formula & symmetry & system & functional & remark & result & observed \\
\hline
LiCrS$_2$ & P-3m1, #164 & using the LiCrSe$_2$ cell parameters & TPSS & - & largest spin moment on one atom 3.006 μB & unstrained LiCrS2 (P-3m1): ordered moment 2.26 μB (for Cr, powder neutron diffraction) \\
PbHgZnTe$_3$ & I4mm, #107 & - & SCAN & doubtful: it includes the strain energy of another functional's geometry & energy of formation -0.12 eV/atom & - \\
AuCuS & Cmcm, #63 & - & DFT (PBEsol) & - & energy of formation -0.08 eV/atom & - \\
PtIr2Si2 & P-3m1 & - & hybrid DFT (HSE06) & - & energy of formation -0.73 eV/atom & - \\
PtNi$_4$Al$_5$ & P4/m, #83 & -2% biaxial strain parallel to (001) & DFT (r2SCAN) & - & calculated band gap 0.00 eV & - \\
SnTe & F-43m & - & DFT (r2SCAN) & - & volume 46.0 Å³/atom & SnTe (Fm-3m): volume 31.55 Å³/atom (diffraction) \\
CsCl-type VRu & - & P = 8 GPa & MS-PBEl & - & density of states within about 0.2 eV of the Fermi level 1.505 states/eV per atom; mean Fermi velocity 3.343 10⁵ m/s & - \\
Ge$_3$Si$_4$C$_3$ & R3m, #160 & - & DFT (r2SCAN) & - & density of states within about 0.2 eV of the Fermi level 0.127 states/eV per atom & - \\
RbPbCl$_3$ & I4/mcm, #140 & - & r2SCAN+SOC & - & energy relative to the R-3c structure -1.03 meV/atom & - \\
WMoRuCo$_5$ & C2, #5 & ε = -2.4% along [010], all other strain components zero & r2SCAN+rVV10 & - & density of states within about 0.4 eV of the Fermi level 0.822 states/eV per atom & - \\
AgCrP$_2$S$_6$ & P2/c, #13 & uniaxial strain ε = -2.4% along [001] & r2SCAN+rVV10 & not the ground state & longest distance from Cr to its first shell of neighbours 2.437 Å; mean transverse strain 0.566 % & - \\
FrLi3S2 & P-3m1 & - & DFT (PBEsol) & - & mean electron mass 0.38 m_e & - \\
SnPSe & Pnna, #52 & -2% biaxial strain parallel to (001) & r2SCAN+rVV10 & - & mean electron mass 0.65 m_e & - \\
MgCdCo$_2$Te$_4$ & I-4m2, #119 & - & hybrid DFT (HSE06) & - & density of states within about 0.2 eV of the Fermi level 0.208 states/eV per atom; spin polarisation near the Fermi level 88.57 %; largest spin moment on one atom 1.565 μB & - \\
TiCu$_5$ & F-43m, #216 & - & BEEF-vdW & - & volume 13.3 Å³/atom & - \\
IrCo$_2$PdGa$_4$ & R-3m, #166 & - & DFT (PBEsol) & - & net moment 0.19 μB/atom & - \\